{"formula": "MnFe₂F₉", "sg": "C2/m", "xc": "PBE+U", "E_f [eV atom⁻¹]": -2.68}
{"formula": "KLaMn2O6", "sg": "P4/mmm", "case": "spins ferromagnetic", "xc": "PBE", "remark": "doubtful", "density of states N(E) averaged over approximately E_F ± 0.2 eV [states/eV per atom]": 0.135, "spin polarization near the Fermi level [%]": 99.61}
{"formula": "KCoHf2F11", "sg": "C2/m", "xc": "r2SCAN", "largest local spin magnetic moment μ_spin [μ_B]": 2.800}
{"formula": "HfSnO₄", "sg": "P2/c", "case": "-2.4% biaxial strain in the (010) plane", "xc": "PBE", "atomic volume [Å^3/atom]": 13.9}
{"formula": "HgZnTe₂", "sg": "P4̄m2", "xc": "WC", "remark": "doubtful: the gap is so narrow that the bands may be crossed or inverted", "theoretical minimum direct band gap [eV]": 0.042}
{"formula": "Au4VO4", "sg": "I-42m", "xc": "LDA", "density of states N(E) averaged over approximately E_F ± 0.2 eV [states/eV per atom]": 0.350}
{"formula": "Al4PAs2Sb", "sg": "Pmm2", "xc": "PBE0", "theoretical energy gap [eV]": 2.04}
{"formula": "TiIr₃O₈", "sg": "C2/m", "case": "at 10 GPa", "xc": "PBEsol", "unit-cell edge length a [Å]": 8.880, "unit-cell parameter b [Å]": 6.152, "lattice parameter c [Å]": 4.467, "mass density [g cm⁻³]": 10.24, "mean nearest-neighbour (NN) spacing [Å]": 1.929, "shortest Ir nearest-neighbour distance [Å]": 1.926}
{"formula": "PbHgTe2", "sg": "R3m", "case": "+3.6% biaxial strain in the (0001) plane, other dimensions held", "xc": "LDA", "CBM effective mass [mₑ]": 0.26}
{"formula": "LiCu₂SbI₆", "sg": "P4/m", "xc": "SevenNet-l3i5+D3(BJ) (machine-learned potential)", "remark": "without LO-TO splitting", "maximum zone-center phonon frequency (no LO-TO splitting) [cm-1]": 292}
{"formula": "NiClI", "case": "2D slab", "xc": "LDA+U", "remark": "doubtful", "ionization potential [eV]": 5.32}
{"formula": "L10 NiFe", "sg": "P4/mmm", "xc": "LDA", "magnetization M [μB/atom]": 1.48, "expt.": "NiFe (alloy, Fm-3m): saturation moment per atom 1.64 μB (magnetic induction)"}
{"formula": "ScZnGaO₄", "sg": "R3m", "xc": "MACE-MPA-0 (machine-learned potential)", "E_f [eV atom⁻¹]": -2.32}
{"formula": "LiScCoH₅", "sg": "P4/nmm", "case": "+1.5% biaxial strain in the (001) plane", "xc": "HSE06", "remark": "doubtful: the step to a band edge, which was taken from another method's bands, may not hold here", "theoretical minimum direct band gap [eV]": 1.251}
{"formula": "SnTiO₃", "sg": "Amm2", "case": "on the lattice of GeTiO3", "xc": "LDA", "theoretical minimum direct band gap [eV]": 1.752}
{"formula": "SrBa2F6", "sg": "P-3m1", "xc": "HSE06@PBE", "theoretical energy gap [eV]": 8.87}
{"formula": "Y₂GaAlO₆", "sg": "P6̄m2", "xc": "PBEsol", "directional harmonic mean hole mass ⟨1/m_h*⟩⁻¹ [mₑ]": 1.150, "Voigt–Reuss–Hill shear modulus [GPa]": 79.96, "Hill-averaged Young's modulus [GPa]": 208.8, "C11 [GPa]": 257.3, "C12 [GPa]": 122.3}
{"formula": "Pt2GeSi", "sg": "Pmc21", "case": "-1% biaxial strain in the (001) plane", "xc": "PET-OMat-S (machine-learned potential)", "E_strained − E_unstrained [meV per atom]": 1.603, "mean in-plane stress (negative in compression) [GPa]": -1.649}
{"formula": "AlBNAs", "sg": "R3m", "case": "at 0.5 GPa", "xc": "r²SCAN+rVV10", "unit-cell edge length a [Å]": 2.981, "lattice parameter c [Å]": 39.49, "mass density [g cm⁻³]": 4.154, "mean nearest-neighbour (NN) spacing [Å]": 1.882, "shortest Al nearest-neighbour distance [Å]": 1.828, "longest Al bond length in the first coordination shell [Å]": 1.925}
{"formula": "wurtzite SnC", "case": "+0.75% biaxial strain in the (0001) plane", "xc": "GLLB-SC", "directional harmonic mean hole mass ⟨1/m_h*⟩⁻¹ [mₑ]": 0.152}
{"formula": "InTe", "case": "2D slab", "xc": "PBE+D4", "EA [eV]": 3.83}
{"formula": "Hf2ZrNbO8", "sg": "P-4m2", "xc": "SevenNet-l3i5 (machine-learned potential)", "E_f [eV atom⁻¹]": -3.13}
{"formula": "BaSrHf₂O₆", "sg": "Pmm2", "case": "+3.6% uniaxial strain along [001], other dimensions held", "xc": "PBE", "uniaxial normal stress (compression negative) [GPa]": 7.936}
{"formula": "Co₃NiSi₄", "sg": "R3", "case": "+1.5% uniaxial strain along [1-100]", "xc": "SevenNet-0 (machine-learned potential)", "atomic volume [Å^3/atom]": 11.1}
{"formula": "Mg₂ZrSiO₆", "sg": "R3", "xc": "MACE-MPA-0 (machine-learned potential)", "Voigt–Reuss–Hill shear modulus [GPa]": 86.75, "Hill-averaged Young's modulus [GPa]": 216.0, "C11 [GPa]": 318.1, "C12 [GPa]": 128.6, "C13 [GPa]": 58.14, "C33 [GPa]": 201.0}
{"formula": "AlSb", "case": "+3% biaxial strain in the (110) plane", "xc": "mBJ", "CBM effective mass [mₑ]": 0.19, "expt.": "unstrained AlSb (zincblende, F-43m): electron mass 0.39 m_e"}
{"formula": "PtPdNiSi₆", "sg": "Imm2", "xc": "r²SCAN+rVV10", "density of states N(E) averaged over approximately E_F ± 0.2 eV [states/eV per atom]": 0.269}
{"formula": "Ta₃Mo₃ZnGe", "sg": "R3", "case": "+1.6% uniaxial strain along [0001]", "xc": "PBE", "unit-cell edge length a [Å]": 7.125, "lattice parameter c [Å]": 8.898, "mass density [g cm⁻³]": 12.34, "mean nearest-neighbour (NN) spacing [Å]": 2.588, "shortest Mo nearest-neighbour distance [Å]": 2.515, "longest Mo bond length in the first coordination shell [Å]": 3.139}
{"formula": "hexagonal Y₂O₃", "sg": "P3̄m1", "case": "-2% biaxial strain in the (10-10) plane", "xc": "CHGNet 0.3.0 (machine-learned potential)", "E_strained − E_unstrained [meV per atom]": 2.645, "mean in-plane stress (negative in compression) [GPa]": -1.654}
{"formula": "Sr₃CaSe₄", "sg": "Cmmm", "case": "-2.4% biaxial strain in the (001) plane, other dimensions held", "xc": "r²SCANh", "theoretical minimum direct band gap [eV]": 3.043}
{"formula": "HfTa3Si4", "sg": "Pmma", "case": "at 1.5 GPa", "xc": "PW91", "density of states N(E) averaged over approximately E_F ± 0.4 eV [states/eV per atom]": 0.390}
{"formula": "BN", "sg": "F-43m", "xc": "GW (G0W0 from LDA)", "theoretical minimum direct band gap [eV]": 10.91, "expt.": "BN (hexagonal layered, P63/mmc): smallest direct gap 6.36 eV (film, 300 K, photocurrent excitation spectroscopy)"}